Calculated properties

Pt-Ni-Au compound PtNi₆Au [P4/mmm]
functional: SevenNet-0 (machine-learned potential)
volume per atom: 12.4 Å³/atom

Pd2Cu3In2 [C2/m]
functional: HSE06
volume per atom: 15.4 Å³/atom

PbSnTe₂ (lead tin telluride) [P4/mmm], under biaxial strain of -2.25% in the (001) plane
functional: MS-PBEl
volume per atom: 31.7 Å³/atom

FePtO₄ (iron platinum oxide) [Imm2]
functional: r2SCAN
volume per atom: 9.8 Å³/atom

Zr₃PbO (zirconium lead oxide) [Cmcm]
functional: r2SCAN
volume per atom: 18.7 Å³/atom

Sn₂PbCdTe₄ (tin lead cadmium telluride) [Cmmm]
functional: N12
volume per atom: 31.0 Å³/atom

Rh2Pd3Pt3 [C222]
functional: r2SCAN+SOC
volume per atom: 14.7 Å³/atom

Sc₃SnO₂ (scandium tin oxide) [P6₃/mmc]
functional: r2SCAN
volume per atom: 14.7 Å³/atom

Cd₄Hg₂SSeTe₄ [C222]
functional: PBEsol
volume per atom: 31.6 Å³/atom

C14H14Cl2N2OZn [P-1], at 3 GPa
functional: HSE06+D3(BJ)
volume per atom: 9.1 Å³/atom
observed: C14H14Cl2N2OZn (P-1) at ambient pressure: volume 11.29 Å³/atom (293 K, diffraction)

Ag₄Co₃IrTe₈ (silver cobalt iridium telluride) [R3̄m], under biaxial strain of -1% in the (0001) plane
functional: r2SCAN
volume per atom: 25.3 Å³/atom

Be₆CdHgTe₈ (beryllium cadmium mercury telluride) [F4̄3m]
functional: SCAN
volume per atom: 25.2 Å³/atom

Hf-Al compound Hf₂Al [Cmcm]
functional: HSE06
volume per atom: 20.2 Å³/atom

FrRbMnF₅ (francium rubidium manganese fluoride) [Pmmm]
functional: Hartree-Fock
volume per atom: 23.1 Å³/atom

O₅PRbTi [Pna2₁], under 10 GPa
functional: PBEsol
volume per atom: 12.6 Å³/atom
observed: O5PRbTi (Pna21) at ambient pressure: volume 13.91 Å³/atom (293 K, diffraction)

carbon disulfide [P4₂/mnm], under 3 GPa
functional: PET-MAD-S 1.6+D3(BJ) (machine-learned potential)
volume per atom: 20.4 Å³/atom